When the point defect P_Se (site 2 of 2) in Sn2S3Se (P3m1) (x_P = 16.7%) is calculated with LAK (remark: doubtful: the moment doesn't fit the electron count, so bands are partly filled on this k-mesh), the total spin moment per cell is 0.750 μ_B and the highest spin magnetic moment among all atomic sites is 0.143 μ_B.

When CdGeN2 (P3m1) is calculated with DFT-PBEsol, the lattice parameter a is 3.276 Å, the cell parameter along the c axis is 5.765 Å, the density is 6.603 g cm⁻³, the average nearest-neighbor distance is 1.929 Å and the shortest nearest-neighbor distance is 1.772 Å.

When InGa2As3 (I-4m2) is calculated with DFT-PBEsol, the lattice parameter a is 4.095 Å, the cell parameter along the c axis is 17.49 Å, the density is 5.423 g cm⁻³, the average nearest-neighbor distance is 2.490 Å and the average distance between Ga and its 4 nearest neighbours is 2.470 Å.

When MgCuClBr3 (Cm) is calculated with PBE+D3(BJ), the net magnetic moment μ is 0.16 μ_B/atom.

When LaLuCO(11-20) surface (R3m) (7.1 Å thick film) is calculated with revPBE+D3(BJ), the electron affinity is 1.65 eV.

When a sheet of FeCoP2S6 (C2) (1 layer) is calculated with rev-vdW-DF2, the highest spin magnetic moment among all atomic sites is 3.068 μ_B.

When a 2D slab of NiP2SnSe6 (C2) (2 monolayers) is calculated with rev-vdW-DF2, the E_vac − EF is 5.11 eV.

We ran PBE+D3(BJ) on a 2D slab of BiSbTe3 (P21/m) (2 monolayers) and found that its ionization potential is 4.79 eV.

When the point defect H_i (q = 0) in rock-salt ScC (54-atom simulation cell) is calculated with DFT (LDA), the average DOS within approximately ±0.4 eV of the Fermi level is 0.703 states/eV per atom.

We ran DFT (LDA) on SnPb2HgSeTe3 (Pm) and found that its V/N is 29.5 Å³/atom.

We ran DFT (r2SCAN) on a 2D slab of 2H-WS2 (P63/mmc) (5 monolayers) and found that its electron affinity is 4.10 eV. Experimentally, WS2 (R3m) has an electron affinity of 3.62 eV (film, 1 layer, inverse photoemission with UPS).

When the point defect Sb_Se (site 4 of 5) in W4Se5Te3 (Cm) (1 in every 10 substituted) is calculated with PBE+D3(BJ), the lattice parameter a is 26.92 Å, the b-axis lattice constant is 3.383 Å, the cell parameter along the c axis is 5.832 Å, the ⟨d⟩ from the doped site to its 3 NNs is 2.728 Å and the ΔV/V (per-atom volumes) is 0.278 %.

We ran vdW-DF on 1T-CrTe2 (P-3m1) and found that its average DOS within approximately ±0.2 eV of the Fermi level is 0.485 states/eV per atom, its Fermi-surface average of vF is 5.441 10⁵ m/s, its spin polarization P close to the Fermi level is 43.41 % and its highest spin magnetic moment among all atomic sites is 2.731 μ_B.

We ran hybrid DFT (HSE06) on orthorhombic FeS2 (ε_biaxial = +2%, strain plane (001)) and found that its calculated maximum gap around the Fermi energy is 2.275 eV and its calculated occupied-unoccupied gap is 2.275 eV.

We ran DFT-PBEsol on the point defect Se_N in HfZrCN (R3m) (1 in every 7 substituted) and found that its lattice parameter a is 3.282 Å, its cell parameter along the c axis is 16.18 Å, its ⟨d⟩ from the doped site to its 6 NNs is 2.520 Å and its ΔV/V (per-atom volumes) is 4.505 %.

We ran DFT-PBEsol on AlBN2 (Pmc21) and found that its formation energy is -1.20 eV atom⁻¹.

When Bi substituting for Sn in SnSi3Ge4 (P3m1) (1 in 4) is calculated with DFT-PBE, the lattice parameter a is 4.068 Å, the cell parameter along the c axis is 13.45 Å, the ⟨d⟩ from the doped site to its 4 NNs is 2.721 Å and the ΔV/V (per-atom volumes) is 0.942 %.

We ran PET-OMAD-S (machine-learned potential) on the point defect Ti_Zr (q = 0) in ZrTi2N3 (I4/mmm) (pure-element reservoirs, 30-atom supercell) and found that its ΔEf is -0.15 eV.

When the point defect As_S (site 1 of 5) in Hf3S5Se (P3m1) (1 in every 20 substituted) is calculated with r2SCAN+D3(BJ), the lattice parameter a is 3.631 Å, the cell parameter along the c axis is 17.89 Å, the ⟨d⟩ from the doped site to its 3 NNs is 2.637 Å and the ΔV/V (per-atom volumes) is 0.205 %.

When CoPt2Cu (Pmmm) is calculated with SevenNet-l3i5 (machine-learned potential), the V/N is 13.5 Å³/atom.

We ran DFT-PBEsol on InAl2N3 (Cmc21) and found that its Hill-averaged shear modulus GH is 87.36 GPa, its modulus of elasticity (Hill average) is 224.9 GPa, its Poisson's ratio (Hill) is 0.287, its estimated Vickers hardness (empirical correlation) is 13.19 GPa, its polycrystalline longitudinal sound velocity is 7.750 km/s and its S-wave velocity of the polycrystalline material is 4.235 km/s.

When As substituting for S in Cd3SeS2 (Imm2) (1 in 10) is calculated with DFT (r2SCAN) (remark: doubtful), the total spin moment per cell is 0.252 μ_B and the highest spin magnetic moment among all atomic sites is 0.057 μ_B.

We ran rev-vdW-DF2 on a sheet of SnBiSbTe4 (R3m) (1 layer) and found that its ionization potential is 5.21 eV.

When a (10-10) film of Ta2C (about 8 Å thick, with W for the outermost Ta) is calculated with DFT-PBE, the E_vac − EF is 4.04 eV.

We ran DFT (LDA) on SnSiGe2O8 (P-1) and found that its electron band mass is 0.17 m0.

We ran DFT-PBEsol on a sheet of CoBr2 and found that its net magnetic moment μ is 1.00 μ_B/atom.

When HfNiSi4 (C2/m) is calculated with DFT-PBEsol, the lattice parameter a is 6.349 Å, the b-axis lattice constant is 3.674 Å, the cell parameter along the c axis is 8.110 Å, the density is 6.356 g cm⁻³, the average nearest-neighbor distance is 2.367 Å and the average distance between Hf and its 8 nearest neighbours is 2.732 Å.

When NiPd3Ge2Si2 (Pm) is calculated with DFT-PBEsol, the average DOS within approximately ±0.4 eV of the Fermi level is 0.292 states/eV per atom and the E_mix (ref. Ni2GeSi and Pd2GeSi, both Pmc21) is 19.36 meV per atom.

When CdZnSeTe (P3m1) is calculated with DFT-PBEsol, the lattice parameter a is 4.282 Å and the cell parameter along the c axis is 7.024 Å.

We ran PET-OMat-S+D3(BJ) (machine-learned potential) on a sheet of SnPtS4 (P2/m) (1 layer) and found that its cleaving energy is 0.43 J/m².

When the point defect P_Te (next to 3 Ta) in TaWSe2Te2 (P3m1) (1 in every 8 substituted) is calculated with r2SCAN+D3(BJ), the lattice parameter a is 3.475 Å, the cell parameter along the c axis is 13.46 Å, the ⟨d⟩ from the doped site to its 3 NNs is 2.436 Å and the ΔV/V (per-atom volumes) is -1.547 %.

We ran DFT-PBEsol on a (111) film of Mo (about 8 Å thick, with Fe for the outermost Mo) and found that its net magnetic moment μ is 0.47 μ_B/atom.